Calculated properties

We ran MACE-MPA-0 (machine-learned potential) on W5Ru3 [Pm] and found that its G$_H$ is 72.91 GPa, its Hill Young's modulus E$_H$ is 200.6 GPa, its Poisson's ratio (Hill) is 0.376, its isotropic aggregate V$_P$ is 4.691 km/s, its transverse elastic wave velocity in the polycrystal is 2.094 km/s and its elastic Debye temperature θ$_D$ is 283.6 K. We ran DD-r2SCANH on Hf3S4Se2 [Cm] and found that its theoretical bandgap is 1.77 eV. We ran r²SCAN on In$_2$B$_2$O$_4$SeS [No. 8] and found that its crystallographic density D$_x$ is 4.022 g/cm3, its average nearest-neighbor distance is 1.734 Å, its unit-cell parameter a is 18.13 Å, its b lattice parameter is 4.521 Å, its unit cell dimension c is 4.328 Å and its conventional unit-cell parameter β is 97.23 deg. When RbNaPH [No. 156] is calculated with r²SCAN, the formation energy per atom is -0.43 eV per atom. When Ba$_2$SnF$_6$ [No. 71] is calculated with r²SCAN, the CBM effective mass is 0.95 m_0. When CdGa$_2$Se$_4$ [No. 111] is calculated with PBEsol+D3(BJ), the formation energy per atom is -0.53 eV per atom. When Sr2AuN [R-3m] is calculated with GGA-PBEsol (remark: doubtful: two programs disagree under PBEsol), the harmonic mean of the directional hole effective masses is 2.031 m_0. We ran GGA-PBEsol on Na$_2$HOBr [No. 11] and found that its bulk modulus K is 26 GPa. In experiments on Ti2Se (Pnnm), the volume is 16.46 Å³/atom (diffraction). When Ti$_2$Se [No. 194] is calculated with rev-vdW-DF2, the average volume per atom is 17.4 Å³ per atom. We ran r2SCAN+D3(BJ)-ATM on CsRbLi2Zn2O4 [C222] (-2% uniaxial strain along [001]) and found that its elastic strain energy is 2.208 meV per atom and its uniaxial stress (tension positive) is -2.455 GPa. When ZrSnTaSe$_4$Te$_2$ [No. 8] is calculated with r²SCAN, the formation energy per atom is -0.79 eV per atom. When CuSi$_2$P$_3$ [No. 44] is calculated with GGA-PBEsol, the average volume per atom is 17.7 Å³ per atom.